Computed values

Calculations on Ba2GeP2 in P21/c, monoclinic with optPBE-vdW yield a theoretical max. energy gap near EF of 0.592 eV and a theoretical gap between the highest occupied and lowest unoccupied levels of 0.592 eV.
With HSE06, we obtain for the point defect In_Ge in germanium diselenide in I-42d, tetragonal (1 of 16 replaced) a theoretical max. energy gap near EF of 2.517 eV and a theoretical gap between the highest occupied and lowest unoccupied levels of 0.000 eV. Experiment gives undoped GeSe2 (amorphous) an optical gap of 2.25 eV.
With HSE06, we obtain for the neutral point defect V_P (site 1 of 2) in Ga5AlP2As4 in Pmm2, orthorhombic (24-atom host supercell) a theoretical max. energy gap near EF of 0.447 eV and a theoretical gap between the highest occupied and lowest unoccupied levels of 0.000 eV.
With PBEsol, we obtain for a neutral C vacancy (3-fold site) in CaC4O4 in I41/amd (36-atom cell) a theoretical max. energy gap near EF of 1.260 eV and a theoretical gap between the highest occupied and lowest unoccupied levels of 1.260 eV.
With LDA, we obtain for a nanosheet of Au2BrI a theoretical max. energy gap near EF of 1.704 eV and a theoretical gap between the highest occupied and lowest unoccupied levels of 1.704 eV.
With SCAN+rVV10, we obtain for Sc7InN8 in Pmmm, orthorhombic a theoretical max. energy gap near EF of 0.660 eV and a theoretical gap between the highest occupied and lowest unoccupied levels of 0.660 eV.
Calculations on Cl substituting for S (site 1 of 3) in HfSn3S4Se4 in P1 (1 in 12) with HSE06+D3(BJ) yield a theoretical max. energy gap near EF of 0.925 eV and a theoretical gap between the highest occupied and lowest unoccupied levels of 0.000 eV.
Calculations on Sr substituting for Ba in rhombohedral BaBiO3 in R-3 (1 in 6) with PBE0 yield a theoretical max. energy gap near EF of 1.841 eV and a theoretical gap between the highest occupied and lowest unoccupied levels of 1.841 eV.
With r2SCAN0, we obtain for Sc substituting for Pb in α-PbO2 in Pbcn (1 in 8) a theoretical max. energy gap near EF of 1.885 eV, a theoretical gap between the highest occupied and lowest unoccupied levels of 1.885 eV, a net spin magnetisation per cell of 1 Bohr magnetons and a maximum local spin moment of 0.467 Bohr magnetons. As measured, undoped PbO2 (β, P42/mnm) has an optical gap of 1.7 eV.
Calculations on the neutral point defect Cd_Te (site 1 of 6) in Cd3Hg2ZnTe6 in Pm, monoclinic (24-atom host supercell) with r2SCAN yield a theoretical max. energy gap near EF of 0.337 eV and a theoretical gap between the highest occupied and lowest unoccupied levels of 0.337 eV.
Calculations on the point defect Te_S (next to 1 S) in BaPd2S4 in P21/m, monoclinic (1 of 32 replaced) with rMS-RPBEl yield a theoretical max. energy gap near EF of 1.147 eV and a theoretical gap between the highest occupied and lowest unoccupied levels of 1.147 eV.
Calculations on lithium gallate in I-42d, tetragonal with HSE06 yield a theoretical max. energy gap near EF of 5.078 eV and a theoretical gap between the highest occupied and lowest unoccupied levels of 5.078 eV. Experiment gives LiGaO2 (Pna21) a band gap of 5.6 eV (powder, optical band gap).